Calculations on a sheet of SnBiSbTe4 with PBE yield a unit-cell edge length a of 4.410 Å, an average nearest-neighbour interatomic distance of 3.103 Å, a separation of the outermost nuclei along the surface normal of 11.22 Å, a shortest Bi–neighbor distance in the first coordination shell of 3.073 Å and a largest Bi–ligand distance in the first coordination shell of 3.295 Å.

With PBEsol, we obtain for WNb2CN2 (P3m1) (-0.8% [0001] uniaxial strain) a DOS within ~0.2 eV of EF of 0.206 states/eV per atom.

With PBEsol, we obtain for GeSi3 (R3m) (+3% biaxial strain in the (0001) plane, other dimensions held) a strain energy of 23.79 meV atom⁻¹ and a direction-averaged in-plane stress σip (positive for tension) of 5.639 GPa.

With PBE, we obtain for NbZrF6 (Fm-3m) (+1% biaxial strain parallel to (111)) a unit-cell edge length a of 8.364 Å, a calculated density of 3.386 g/cm³, an average nearest-neighbour interatomic distance of 2.085 Å, a shortest Zr–neighbor distance in the first coordination shell of 2.084 Å, a largest Zr–ligand distance in the first coordination shell of 2.084 Å and a strain component in the direction normal to (111) of -1.868 %.

With PBEsol, we obtain for Na2LiH6 (P-62m) an E_f of 0.3 eV per atom.

Calculations on CuCo2Ti (P3m1) with EAM (force field) yield a bulk modulus B0 of 119 GPa.

With PET-OMAD-S (machine-learned potential), we obtain for NiCu2Zn (P4/mmm) (at 1.5 GPa) an atomic volume of 11 Å3/atom. When NiCu2Zn (P4/mmm) at ambient pressure is measured, the volume is 12.01 Å³/atom (diffraction).

Calculations on AlIn2YO6 (R3) with PBEsol (remark: without LO-TO splitting) yield a maximum zone-center phonon frequency (no LO-TO splitting) of 638 cm⁻¹.